When WP (space group P-6m2, no. 187) is calculated with PBE+SOC, the calculated electronic band gap is 0.00 eV. In the lab, WP (B31, Pnma) shows a band gap of 0 eV (a metal, no gap).
When LaAgZnAs2 (space group P3m1, no. 156) (+1.8% shear strain between [1-100] and [0001]) is calculated with HSE06@PBE, the calculated electronic band gap is 0.69 eV.
When In2AlSb2As (space group P3m1, no. 156) (+2.4% biaxial strain in the (0001) plane) is calculated with DFT-PBEsol, the calculated electronic band gap is 0.00 eV.
When ordered BiSbSe1.5Te1.5 (space group R3m, no. 160) is calculated with PBE+D3(BJ), the calculated electronic band gap is 0.22 eV.
We ran DFT (LDA) on ordered Mg0.5Zn0.5O (space group P3m1, no. 156) and found that its calculated electronic band gap is 1.65 eV. Experiment gives Mg0.5Zn0.5O (alloy) a band gap of 4.5 eV (film, metastable solid solution).
When ordered InP0.5As0.5 (space group P3m1, no. 156) is calculated with r2SCAN+D4, the calculated electronic band gap is 0.56 eV.
When Ti3Mo3Si5 (space group Cm, no. 8) is calculated with DFT-PBEsol, the calculated electronic band gap is 0.00 eV.
We ran DFT (LDA) on Ba3In2O6 (space group I4/mmm, no. 139) (+2.4% uniaxial strain along [001]) and found that its calculated electronic band gap is 0.94 eV. When unstrained Ba3In2O6 (tetragonal, I4/mmm) is measured, the band gap is 2.8 eV (powder).
We ran PBE+D3(BJ) on NbReS4 (space group P-6m2, no. 187) and found that its calculated electronic band gap is 0.00 eV. As measured, NbReS4 (alloy, P-6m2) has an optical gap of 1.03 eV (1 layer, FTIR absorption onset).
When Nowotny–Juza LiZnN is calculated with HSE06@PBE, the calculated electronic band gap is 1.92 eV. Experiment gives it a band gap of 1.91 eV (at an unstated temperature).
We ran DFT-PBE on HfNb4N5 (space group I4/mmm) (at 12 GPa) and found that its calculated electronic band gap is 0.00 eV.
When ordered In0.75Ga0.25Te (space group P3m1, no. 156) is calculated with PBE+D3(BJ) (remark: doubtful: the gap is so narrow that the bands may be crossed or inverted), the calculated electronic band gap is 0.05 eV.